DFT results

Calculations on Ca(ClO2)2 [C2/m] (start: r²SCAN) with G0W0 from r2SCAN yield a smallest vertical quasi-particle gap at the G₀W₀ level with an r²SCAN reference of 5.71 eV and a r2SCAN-based G0W0 direct–fundamental gap difference of 0.08 eV. With GGA-PBEsol, we obtain for PdAgCd2 [No. 225] (wavelength: 633, thickness: 10) a CIE 1976 colour parameter b* of 37, a chroma C* of 38, a solar absorptivity of a planar surface of 19 %, a luminous transmittance in daylight (10 nm film) of 66 %, a width of the spectral range with hyperbolic behavior of 0.00 eV and a polarization contrast in reflectance at 633 nm of 0 points. With GGA-PBE, we obtain for TlPd2Te2 [No. 139] a density ρ of 8.57 g cm⁻³, an energy above the convex hull of competing phases of 73 meV per atom, a cohesive energy of 3.12 eV atom⁻¹ and an electronic DOS g(EF) of 0.62 per eV per atom. With r2SCAN+rVV10, we obtain for ordered Hf0.5Zr0.5Cl3 [No. 162] a magnetic moment of 0.0 μ_B/atom. Calculations on PdAuAl4 [P4/mmm] with r²SCAN yield a density ρ of 6.45 g cm⁻³, an energy above the convex hull of competing phases of 12 meV per atom, a cohesive energy of 4.21 eV atom⁻¹ and an electronic DOS g(EF) of 0.35 per eV per atom. Calculations on AlB2-type YB2 [No. 191] with r²SCAN yield an enthalpy of formation of -0.6 eV atom⁻¹. Calculations on CaAlSiH [No. 129] with GGA-PBEsol yield a magnetic moment of 0.0 μ_B/atom. With PBEsol, quasi-harmonic to first order, we obtain for CsCl-type TmCd [No. 221] an average linear thermal expansion coefficient at 300 K (PBEsol) of 11.7 ×10⁻⁶ K⁻¹, an average αL (PBEsol, 300–1000 K) of 11.7 ×10⁻⁶ K⁻¹, a PBEsol Grüneisen parameter γ at 300 K of 1.36 and an αV BT (300 K, PBEsol) of 2.38 MPa/K. With r²SCAN, we obtain for Lu3Y2Ge3 [P63/mcm] a spin polarization of the current (negative for minority spin) of 0.0 %, a lowest Drude plasma frequency in any crystal direction of 1.67 eV, a highest Drude plasma frequency along any direction of 1.85 eV, a resistivity–MFP product of 43.2 10⁻¹⁶ Ω m², a ρ0λ along the optimal transport axis of 33.7 10⁻¹⁶ Ω m² and a worst-axis ρλ product of 50.2 10⁻¹⁶ Ω m². With r2SCAN, for the best-conducting or the mean polarisation, we obtain for PtZnSn [No. 216] a lowest plasmon energy (best-conducting or mean polarization) of 14.75 eV. In the lab, K2MnTe2 (Ibam) shows a volume of 36.25 Å³/atom (diffraction). With r2SCAN+rVV10, we obtain for K2MnTe2 [Ibam] a volume per atom of 35 Å3/atom. Calculations on Rb2SeBr2Cl4 [I4/mmm] with r2SCAN+rVV10 yield an enthalpy of formation of -1.3 eV atom⁻¹. With linear response in PBEsol, we obtain for Hf2O [No. 164] an electron-phonon coupling parameter λel-ph of 0.33. Calculations on Na2HfO3 [No. 12] with r2SCAN+rVV10 (remark: without LO-TO splitting) yield a highest phonon wavenumber at q = 0 (without LO–TO splitting) of 642 1/cm. Calculations on Th2Sb2AsS [No. 51] with r2SCAN+rVV10 yield an enthalpy of formation of -1.4 eV atom⁻¹. Calculations on C15 ZrV2 [No. 227] with r²SCAN (remark: the magnetic order is undecided) yield a magnetic moment of 0.0 μ_B/atom.